Compound & Symmetry & System & measured & Functional & Remark & Result \\
\hline
Cu2 Ge1 Se4 Sr1 & Ama2 & - & - & an optimally tuned hybrid with spin-orbit coupling & - & computed E$_g$ 2.08 eV \\
Ir1 Mg1 O4 & P2$_1$/c & - & - & DFT-r2SCAN & - & shear modulus of elasticity 78 GPa; tensile modulus 204 GPa \\
CO2 & Pa-3 & - & density 1560 kg/m³, or 1.56 g/cm³ (dry ice) & r2SCAN+rVV10 & - & D$_{calc}$ 1.81 g cm⁻³; energy above the convex hull of competing phases -217 meV per atom; cohesive energy (E$_{coh}$) 5.85 eV per atom \\
CaAg5In & Pnma & (104) surface & - & DFT-r2SCAN & - & specific surface energy 0.86 J/m^2 \\
C4 Nb4 Ti1(001) slab & C2/m & - & - & DFT-r2SCAN & - & specific surface energy 2.39 J/m^2 \\
CsCl-type HfCo & - & - & formation enthalpy -95 kJ/mol (experimental value quoted from Guo and Kleppa) & DFT-r2SCAN & - & formation energy per atom -0.43 eV per atom \\
Bi2 O6 Te1 & Cmce & - & - & G₀W₀@r2SCAN & - & quasi-particle gap from single-shot GW 3.21 eV \\
Ga1 K1 Sb4 & Pnma & - & - & derived from HSE06, and from the study of doping limits (r2SCAN+rVV10, against HSE06's band edges) & - & width of the Fermi-level window between the doping limits 1.58 eV \\
Cu8 Si1 & I4/mmm & zinc interstitial (Zn$_\text{i}$) & - & DFT-r2SCAN & with one Cu atom pushed out of its site & single-Zn insertion potential -1.09 V; volume change on inserting one Zn atom 22.4 Å^3 \\
Al4 Ba6 O15 Sc2 & P2/c & - & - & r2SCAN, of the electrons alone, at long wavelengths & - & optical birefringence 0.022; index of refraction 1.905 \\
Ca1 In2 Pd1(112) slab & Cmcm & - & - & DFT-r2SCAN & - & specific surface energy 0.88 J/m^2 \\
LaBi3S6 & P21/m & (001) surface & - & r2SCAN+rVV10 & - & specific surface energy 0.45 J/m^2 \\
cubic zirconium(IV) nitride & - & - & - & the study of doping limits (r2SCAN, against HSE06's band edges) & - & CBM energy minus n-type Fermi-level pinning energy -0.10 eV; p-type pinning level E$_{pin}$ − E$_{VBM}$ 0.20 eV \\
Cd1 Cu1 O4 V1 & Cmcm & - & - & r2SCAN+rVV10 & - & net spin moment 0.00 μ_B/atom \\
Mn3 Si1 W2(10$\bar{1}$0) slab & P6$_3$/mmc & - & - & DFT-r2SCAN & - & work function φ 4.53 eV \\
Ir1 Zn4 & I4/m & - & - & DFT-r2SCAN & - & volume 13.8 Å³ per atom \\
As1 Te2 Ti2 & R$\bar{3}$m & - & - & optB86b-vdW & - & formation energy per atom -0.83 eV per atom \\
corundum-type gallium oxide(0001) slab & - & - & - & r2SCAN+U & - & specific surface energy 1.23 J/m^2 \\
Bi4 Pt3 Te2 & P31m & - & - & optB86b-vdW & - & net spin moment 0.00 μ_B/atom \\
Ho2Hg3Pb3 & Pmmm & - & - & DFT-r2SCAN & - & formation energy per atom -0.39 eV per atom \\
Ag2GeSeS2 & Cmc21 & (100) surface, atoms: as cut & - & HSE06, as a correction to r2SCAN+rVV10 & - & ionization energy (HSE06) 5.41 eV; electron affinity (EA) from the HSE06 hybrid functional 3.83 eV \\
Cs1 Ga1 S3 & P2$_1$/c & gap: HSE06 & - & the Bethe-Salpeter equation (on r2SCAN's bands) & - & Bethe-Salpeter binding energy E$_b$ of the first singlet exciton 1.447 eV; energy offset ΔE of the lowest optically bright exciton from the lowest singlet state 593 meV; energy spacing from the lowest singlet exciton (S$_1$) to the first nondark one 0.000 meV; total oscillator strength of the first bright excitonic transition 0.11 per nm³; polarization-maximized oscillator strength of the lowest bright excitonic transition 0.3 per nm³; singlet–triplet energy gap ΔE$_{ST}$ 639.1 meV \\
Y7Al24TiO48 & C2 & - & - & DFT-r2SCAN & - & shear modulus of elasticity 88 GPa; tensile modulus 225 GPa \\
Mg2CdZnO4 & I-42m & - & - & DFT-r2SCAN & - & formation energy per atom -2.12 eV per atom \\